DFT results

When MgZnO2 (Cm) (+1% biaxial strain in the (010) plane) is calculated with GGA-PBEsol (remark: doubtful), the m$_{h}$* (harmonic average over directions) is 0.877 mₑ.
When InGaScAlO$_{6}$ (Cm, monoclinic) (-1.5% biaxial strain in the (001) plane) is calculated with GGA-PBEsol (remark: doubtful), the m$_{h}$* (harmonic average over directions) is 4.073 mₑ.
We ran MS2 on Ta$_{2}$VNbO$_{10}$ (Amm2, orthorhombic) (at 10 GPa) (remark: doubtful) and found that its m$_{h}$* (harmonic average over directions) is 1.385 mₑ.
We ran r²SCAN on Al$_{2}$Te$_{3}$ (Cc, monoclinic) (remark: doubtful) and found that its m$_{h}$* (harmonic average over directions) is 0.525 mₑ.
When Mg$_{6}$ZnS$_{7}$ (R$\bar{3}$m, rhombohedral) (+1% uniaxial strain along [0001]) is calculated with GGA-PBEsol, the m$_{h}$* (harmonic average over directions) is 0.972 mₑ, the E(ε) − E(0) is 0.683 meV/atom and the uniaxial normal stress (compression negative) is 1.343 GPa.
We ran DFT-LDA on ordered Cd$_{0.5}$Mg$_{0.5}$S$_{0.5}$Se$_{0.5}$ (P3m1, trigonal) (+1.5% uniaxial strain along [1-100]) and found that its m$_{h}$* (harmonic average over directions) is 0.379 mₑ, its E(ε) − E(0) is 0.785 meV/atom and its uniaxial normal stress (compression negative) is 0.689 GPa.
We ran PBE+D3(BJ) on ordered MoSe$_{0.25}$S$_{1.75}$ (Cm, monoclinic) (+1.5% biaxial strain in the (001) plane) and found that its m$_{h}$* (harmonic average over directions) is 0.763 mₑ, its E(ε) − E(0) is 3.009 meV/atom and its mean in-plane stress (negative in compression) is 1.968 GPa.
When Ruddlesden–Popper Sr$_{3}$Ti$_{2}$O$_{7}$ (-2% biaxial strain in the (001) plane) is calculated with GGA-PBE, the m$_{h}$* (harmonic average over directions) is 1.401 mₑ, the E(ε) − E(0) is 10.05 meV/atom and the mean in-plane stress (negative in compression) is -6.245 GPa.
In experiments on MnO2 (rutile, P42/mnm) at ambient pressure, the ordered moment is 2.34 μB (for Mn, neutron scattering). When MnO2 (P42nm) (at 4 GPa) is calculated with r2SCAN+rVV10, the m$_{h}$* (harmonic average over directions) is 1.693 mₑ and the maximum spin magnetic moment on a single atom is 2.679 Bohr magnetons.
We ran GLLB-SC on ordered Ge$_{1.5}$Si$_{1.5}$N$_{4}$ (R3, rhombohedral) (-4.5% biaxial strain in the (0001) plane) (remark: doubtful) and found that its m$_{h}$* (harmonic average over directions) is 1.287 mₑ.
We ran DFT-LDA on Pb2ZrTiO6 (Pmm2) (-1% uniaxial strain along [001]) (remark: doubtful) and found that its m$_{h}$* (harmonic average over directions) is 0.531 mₑ.
We ran revPBE on CsBr (Fm$\bar{3}$m, cubic) (on the lattice of CsCl) (remark: doubtful) and found that its m$_{h}$* (harmonic average over directions) is 1.611 mₑ.